compound	symmetry	system	theory	result	experiment
ordered Si0.5Ge0.5	P-6m2, No. 187	-	DFT-PBEsol	a-axis lattice constant 3.913 Å; unit-cell edge length c 12.84 Å; volumetric mass density 3.927 g/cc; mean NN distance 2.393 Å; shortest interatomic distance involving Si 2.378 Å	-
orthorhombic NiGe	Pnma	-	DFT-PBEsol	near-Fermi-level density of states (DOS, window half-width ≈ 0.4 eV) 0.314 states/eV per atom	-
Mg3O8Si2Zn	R-3m, No. 166	+2.4% biaxial strain in the (0001) plane	DFT-PBEsol	effective mass of electrons 0.32 m_e	-
Bi2FeAlO6	P4/mmm	-	MACE-MPA-0 (machine-learned potential)	V/N 12 Å³/atom	-
Ge3IrLa	I4mm, No. 107	-	DFT-PBEsol	near-Fermi-level density of states (DOS, window half-width ≈ 0.2 eV) 0.286 states/eV per atom	-
ScGa4Al3N8	Pm	-2% uniaxial strain along [100]	DFT (LDA)	theoretical E_g 2.8 eV	-
CsCl-type MgPd	-	-	LAK	V/N 16 Å³/atom	volume 15.19 Å³/atom (diffraction)
HfPtSi2	Pmn2_1, No. 31	+3% biaxial strain in the (100) plane	PET-OMat-S (machine-learned potential)	V/N 16 Å³/atom	-
PbFCl-type BaClF	-	-	PBEsol+D3	theoretical minimum direct energy gap 5.668 eV	-
Ta2O5 (tantalum pentoxide)	Cmcm, No. 63	-	PBE+D3(BJ)	V/N 14 Å³/atom	Ta2O5 (Pmmm): volume 12.73 Å³/atom (diffraction)
HfN2Ru	P3m1, No. 156	on the lattice of HfNbN2	r2SCAN+rVV10	Fermi velocity averaged over the Fermi surface 2.232 10⁵ m/s	-
FeLa2O6Sc	P4/mmm, No. 123	at 10 GPa	DFT-HSE06	theoretical E_g 0.0 eV	-